DFT results

- monoclinic La₂MnGaO₆ (#12), double counting: following, kelvin: 600: PBEsol+DMFT at 600 K proportion of states on the magnetic ions at that gap's poorer edge 62 %
- orthorhombic ScGa₂ (#65): DFT-r2SCAN cell volume per atom 18 A^3/atom; vs experiment: ScGa2 (Imma): volume = 18.06 Å³/atom (diffraction)
- cubic Cs₂AgScI₆ (#225): r2SCAN+rVV10 ρ 4.86 g cm⁻³, E_coh 3.13 eV per atom
- cubic CdS (#223): DFT-PBE ρ 3.73 g cm⁻³, E_coh 2.49 eV per atom; vs experiment: CdS (P63mc): cohesive energy = 131.6 kcal/mol; CdS (wurtzite, zincblende): density = 4.82 g/cm³ (300 K)